DFT results

Within DFT (r2SCAN), F_S (next to 1 Mg, 1 Sc and 2 Ti) in orthorhombic MgScTiS₄ in Imma, no. 74 (12.5% F) is found to have a lattice parameter along the a axis of 7.501 angstrom, a b-axis length of 7.479 angstrom, a unit-cell edge length c of 10.23 angstrom, an average nearest-neighbor distance at the 4-coordinate dopant site of 2.649 angstrom and a volume change per atom of -1.397 %. The (100) surface of MgZn3O4 in C2/m (11.0 Å film) was studied in mTASK, where its calculated minimum direct energy gap equals 3.172 eV. As measured, Mg0.25Zn0.75O (alloy, wurtzite, P63mc) has a band gap of 3.8 eV (film, 300 K, optical absorption). Within hybrid DFT (HSE06), a (010) slab of orthorhombic ordered Ga₀.₅Al₀.₅N in Pna2₁, no. 33 (9.4 Å film) is found to have an EA of 2.83 eV. monoclinic Pt₇Cu₅ in C2/m, no. 12 was studied in DFT-PBEsol, where its elastic-constant Debye temperature TD equals 281.1 K. A (100) slab of orthorhombic TiTa in Cmmm, no. 65 (9.3 Å film) was studied in r2SCAN+SOC, where its calculated electronic band gap equals 0.00 eV. Ru3Pt2Ni in P3m1 was studied in SevenNet-l3i5 (machine-learned potential), where its lowest optical phonon frequency at Γ (imaginary shown as negative) equals 45.72 cm-1. A (112̄0) slab of rhombohedral Pt₂CuIn₄ in R3̄m, no. 166 (4.3 Å film) was studied in DFT (r2SCAN), where its density of states within about 0.2 eV of the Fermi energy equals 0.557 states/eV per atom. Within DFT (r2SCAN), I_Te in monoclinic Fr₂ZnTe₂ in C2/c, no. 15 (1 in 12) (remark: doubtful) is found to have a substitution energy of 0.65 eV. monoclinic MgAg₂SiTeS₃ in Cm, no. 8 was studied in DFT (r2SCAN), where its mean Te–neighbor distance (4 nearest neighbors) equals 2.731 angstrom and its mean S–neighbor distance (4 nearest neighbors) equals 2.436 angstrom. tetragonal Ga₂S₂Te in I4₁md, no. 109 was studied in HSEsol, where its calculated maximum gap around the Fermi energy equals 2.965 eV and its calculated energy of the lowest unoccupied state relative to the highest occupied state equals 2.965 eV. Within DFT (r2SCAN), monoclinic TiNbCo₂Al₂ in Pm, no. 6 is found to have a density of states within about 0.4 eV of the Fermi energy of 0.621 states/eV per atom. Hf_V in a sheet of V₂CdBr₆ (1 in 10) was studied in DFT-PBEsol (remark: doubtful), where its calculated maximum gap around the Fermi energy equals 0.468 eV.